formula; symmetry; functional; atomic volume [Å3/atom]; measured
Mn2Fe7Co; P1; PBEsol; 10.8; -
TaW3Mo4; Immm; r²SCAN; 16.0; -
Ru5NiIr5Co; Imm2; PET-OMat-S (machine-learned potential); 13.7; -
Ga3AlPAs3; Pmm2; PET-OMat-S (machine-learned potential); 23.0; -
Na2Ta2SeS3; P3m1; PBEsol; 17.9; -
LiCu2AgZrSe4; P-42m; SevenNet-0 (machine-learned potential); 23.5; -
SrPtZn; P-6m2; r²SCAN; 23.6; -
Zr2IrZn; P21/m; r²SCAN; 18.7; -
RbIO2F2; Pca21; r²SCAN; 18.9; -
Co5NiPt2; Amm2; r²SCAN; 12.1; -
LuO2; C2/m; r2SCAN+D4; 12.0; -
EuNiGe3; I4mm; PBEsol; 17.9; -
foordite (Nb2SnO6); -; PBEsol; 12.9; volume 12.87 Å³/atom (diffraction)
Mn2FePdNi2; P4mm; SevenNet-l3i5 (machine-learned potential); 13.2; -
Ag2Rh2Pt5; Imm2; mBEEF; 14.9; -
MoReS2Te2; Imm2; PET-OMat-S (machine-learned potential); 22.2; -